[DFT (r2SCAN)] CsS2SeTi in P-1, (110) surface plane, 13.7 Å film: E_vac − E_VBM = 4.13 eV
[r²SCAN+D3(BJ)] 1T-TaS2 in P-3m1: cell length a = 3.362 angstrom, lattice parameter c = 5.920 angstrom; vs measured: a = 3.366, c = 5.898 Å (powder XRD refinement)
[DFT (r2SCAN)] Co2GaGe in Fm-3m, neutral gallium vacancy, 32-atom cell: electronic density of states near the Fermi level (within about 0.4 eV) = 0.425 states/eV per atom, spin polarization around the Fermi energy = 17.41 %, net magnetic moment of the simulation cell (spin only) = 10.18 Bohr magnetons, largest atomic spin magnetic moment = 0.757 Bohr magnetons
[DFT (r2SCAN)] Zr4RuAlC2 in P-6m2, (11-20) surface, 6.5 Å film: E_vac − E_F = 3.05 eV
[DFT (r2SCAN)] CuIr, film with its surfaces parallel to the (100) planes, about 11 Å thick ({111} on the underlying cubic axes), with Ag for the outermost Cu: E_vac − E_F = 5.17 eV
[DFT (r2SCAN)] BMn2Rh6 in Fm-3m, (111) surface plane, 13.4 Å film: electronic density of states near the Fermi level (within about 0.2 eV) = 0.828 states/eV per atom, spin polarization around the Fermi energy = 21.64 %, largest atomic spin magnetic moment = 4.384 Bohr magnetons
[DFT (r2SCAN)] Al2As3Ga3P2 in Cm, neutral phosphorus vacancy (site 2 of 2), 30-atom cell, from the pure elements: E_f = 3.99 eV
[BEEF-vdW] AgLiSc2Se4 in I-4: average volume per atom = 27.9 Å³/atom
[r²SCAN+SOC] ScPd6Ga2 in C2/m, (010) surface, 6.7 Å film: E_vac − E_F = 4.45 eV
[hybrid DFT (HSE06)] orthorhombic MgSiN2 in Pna21, Au substituting for Si, 12.5% Au: calculated maximum bandgap in the neighbourhood of the Fermi energy = 2.453 eV, calculated energy separation between the highest filled and lowest empty states = 1.502 eV, net magnetic moment of the simulation cell (spin only) = 3 Bohr magnetons, largest atomic spin magnetic moment = 0.742 Bohr magnetons; vs measured: undoped MgSiN2 (Pna21): band gap 5.6 eV (X-ray emission and absorption)
[hybrid DFT (HSE06)] AlCoLa in Pbcm, (100) surface plane, 5.6 Å film: E_vac − E_F = 2.17 eV
[hybrid DFT (HSE06)] BaMn2As2O in P4/mmm, neutral As-on-Mn antisite, 24-atom cell, from the pure elements (remark: doubtful: it includes the strain energy of another functional's geometry): E_f = 2.95 eV
[hybrid DFT (HSE06)] HfMgSb in P4/nmm, (001) surface plane, 14.7 Å film: electronic density of states near the Fermi level (within about 0.2 eV) = 0.237 states/eV per atom
[vdW-DF] NbO4V in C2/m, (110) surface plane, 11.0 Å film: largest atomic spin magnetic moment = 1.813 Bohr magnetons
[hybrid DFT (HSE06)] MoP in P3m1, rhenium dopant on a molybdenum site, 1 in 18: energy of substitution = 0.70 eV
[hybrid DFT (HSE06)] Co2Cs4F2S3Se in Cm: formation energy from the elements = -1.27 eV atom⁻¹